Computed values

HSE run on Sr2LiAgIn4Pb2 [Amm2, orthorhombic] finished: volume = 27.9 Å3/atom
GGA-PBEsol run on La2Al4Si4ON [P4/mmm, tetragonal] finished: volume = 17.4 Å3/atom
r2SCAN+D3(BJ) run on NaLiV2Se3S [C2/m, monoclinic] finished: volume = 16.9 Å3/atom
PET-OMAD-S (machine-learned potential) run on tellurium [Pm-3m, cubic] finished: volume = 31.1 Å3/atom [observed: Te (P3121): volume = 33.99 Å³/atom (diffraction)]
HSE run on V5RuGe2 [P-4m2, tetragonal], ε_[100] = -2.4%, uniaxial finished: volume = 12.8 Å3/atom
rev-vdW-DF2 run on Rb2TlScCl6 [P4/mmm, tetragonal] finished: volume = 32.7 Å3/atom
SOGGA run on TlCoCrO6 [P312] finished: volume = 10.7 Å3/atom
r²SCAN run on YTiMoIr2 [I-4m2, tetragonal] finished: volume = 19.2 Å3/atom